{"formula": "NaLiB2O4", "sg": "I-4, no. 82", "case": "at 3 GPa", "xc": "DFT (PBE)", "unit-cell edge length a [angstrom]": 4.453, "c [angstrom]": 19.28, "D_calc [g/cm^3]": 3.011, "mean nearest-neighbour (NN) spacing [angstrom]": 1.648, "minimum first-shell distance around Na [angstrom]": 2.168, "longest Na bond length in the first coordination shell [angstrom]": 2.192}
{"formula": "Cs3Rb5MnO6", "sg": "Cc, no. 9", "xc": "PBE+U", "unit-cell edge length a [angstrom]": 12.75, "b lattice parameter [angstrom]": 7.241, "c [angstrom]": 17.64, "angle between the a and c axes of the conventional cell [deg]": 90.90}
{"formula": "cubic BaZrO3", "sg": "Pm-3m", "case": "+2% biaxial strain in the (111) plane", "measured": "unstrained BaZrO3 (Pm-3m): density 6.26 g/cm³ (pycnometry); unstrained BaZrO3 (cubic perovskite, Pm-3m): a = 4.193 Å", "xc": "DFT (PBE)", "unit-cell edge length a [angstrom]": 4.262, "D_calc [g/cm^3]": 5.934, "mean nearest-neighbour (NN) spacing [angstrom]": 2.301, "minimum first-shell distance around Zr [angstrom]": 2.131, "longest Zr bond length in the first coordination shell [angstrom]": 2.131, "out-of-plane strain normal to (111) [%]": -1.319}
{"formula": "HfTiO4", "sg": "P21/m, no. 11", "measured": "HfTiO4 (Pbcn): density 7.21 g/cm³", "xc": "DFT (PBE)", "unit-cell edge length a [angstrom]": 6.046, "b lattice parameter [angstrom]": 3.634, "c [angstrom]": 6.973, "D_calc [g/cm^3]": 6.790, "mean nearest-neighbour (NN) spacing [angstrom]": 1.913, "angle between the a and c axes of the conventional cell [deg]": 112.0}
{"formula": "Mg3ZnTe4", "sg": "Cmmm, no. 65", "case": "under uniaxial strain of +1.5% in the [001] direction", "xc": "r2SCAN meta-GGA", "unit-cell edge length a [angstrom]": 8.447, "b lattice parameter [angstrom]": 11.62, "c [angstrom]": 4.272, "D_calc [g/cm^3]": 5.137, "mean nearest-neighbour (NN) spacing [angstrom]": 2.820, "minimum first-shell distance around Te [angstrom]": 2.669}
{"formula": "Mg3Al2N4", "sg": "C2/c, no. 15", "measured": "Mg3Al2N4 (hexagonal): density 3.05 g/cm³", "xc": "DFT (PBE)", "unit-cell edge length a [angstrom]": 10.01, "b lattice parameter [angstrom]": 7.269, "c [angstrom]": 5.493, "D_calc [g/cm^3]": 3.040, "mean nearest-neighbour (NN) spacing [angstrom]": 1.989, "angle between the a and c axes of the conventional cell [deg]": 90.34}
{"formula": "CaEuZn3Ge6", "sg": "Cmcm, no. 63", "xc": "PBE+U", "unit-cell edge length a [angstrom]": 5.961, "b lattice parameter [angstrom]": 25.32, "c [angstrom]": 5.979}
{"formula": "Zr3NbTi4Si8", "sg": "Pmm2, no. 25", "xc": "DFT (PBE)", "unit-cell edge length a [angstrom]": 3.739, "b lattice parameter [angstrom]": 7.641, "c [angstrom]": 9.010, "D_calc [g/cm^3]": 5.050, "mean nearest-neighbour (NN) spacing [angstrom]": 2.644, "minimum first-shell distance around Ti [angstrom]": 2.592}
{"formula": "Sn2Ge3Si3", "sg": "Cm, no. 8", "case": "under uniaxial strain of +2.4% in the [100] direction", "xc": "DFT (PBEsol)", "unit-cell edge length a [angstrom]": 27.48, "b lattice parameter [angstrom]": 4.082, "c [angstrom]": 7.086, "D_calc [g/cm^3]": 4.532, "mean nearest-neighbour (NN) spacing [angstrom]": 2.455, "minimum first-shell distance around Sn [angstrom]": 2.549}
{"formula": "Co2NF", "sg": "R3m, no. 160", "xc": "DFT (PBEsol)", "unit-cell edge length a [angstrom]": 2.967, "c [angstrom]": 16.95, "D_calc [g/cm^3]": 5.817, "mean nearest-neighbour (NN) spacing [angstrom]": 1.847}
{"formula": "In2GaP3", "sg": "I-4m2", "case": "-2% biaxial strain in the (001) plane", "xc": "DFT (PBEsol)", "unit-cell edge length a [angstrom]": 3.965, "c [angstrom]": 17.61, "D_calc [g/cm^3]": 4.706, "mean nearest-neighbour (NN) spacing [angstrom]": 2.443, "minimum first-shell distance around In [angstrom]": 2.510, "longest In bond length in the first coordination shell [angstrom]": 2.519}
{"formula": "Os2Si3", "sg": "Pbcn", "measured": "a = 11.094, b = 8.927, c = 5.551 Å (diffraction, on the paper's own axes), density 11.15 g/cm³ (orthorhombic, X-ray density)", "xc": "DFT (PBEsol)", "unit-cell edge length a [angstrom]": 11.15, "b lattice parameter [angstrom]": 8.971, "c [angstrom]": 5.583, "D_calc [g/cm^3]": 11.06, "mean nearest-neighbour (NN) spacing [angstrom]": 2.366, "minimum first-shell distance around Os [angstrom]": 2.338}
{"formula": "V2TaMoP4", "sg": "P-6m2, no. 187", "case": "(0001) biaxial strain, ε = -3%", "xc": "DFT (PBE)", "unit-cell edge length a [angstrom]": 3.120, "c [angstrom]": 26.18, "D_calc [g/cm^3]": 7.564, "mean nearest-neighbour (NN) spacing [angstrom]": 2.407, "minimum first-shell distance around Mo [angstrom]": 2.446, "longest Mo bond length in the first coordination shell [angstrom]": 2.448}
{"formula": "MgCeLuGe2", "sg": "Cmmm", "xc": "DFT (PBEsol)", "unit-cell edge length a [angstrom]": 10.04, "b lattice parameter [angstrom]": 10.29, "c [angstrom]": 4.212, "D_calc [g/cm^3]": 7.400, "mean nearest-neighbour (NN) spacing [angstrom]": 2.750}
{"formula": "α-Na2CO3", "case": "(0001) biaxial strain, ε = +4.5%", "measured": "unstrained Na2CO3 (monoclinic, C2/m): density 2.532 g/cm³; unstrained Na2CO3 (α, Na2SO4(I) type, P63/mmc): a = 5.22, c = 6.75 Å (high-temperature hexagonal phase)", "xc": "DFT (PBE)", "unit-cell edge length a [angstrom]": 5.510, "c [angstrom]": 6.077, "D_calc [g/cm^3]": 2.203, "mean nearest-neighbour (NN) spacing [angstrom]": 1.733, "minimum first-shell distance around C [angstrom]": 1.303, "longest C bond length in the first coordination shell [angstrom]": 1.303}
{"formula": "CdPO3", "sg": "R3, no. 146", "xc": "DFT (PBEsol)", "unit-cell edge length a [angstrom]": 5.584, "c [angstrom]": 18.41, "D_calc [g/cm^3]": 3.834, "mean nearest-neighbour (NN) spacing [angstrom]": 1.693, "minimum first-shell distance around O [angstrom]": 1.494, "longest O bond length in the first coordination shell [angstrom]": 1.624}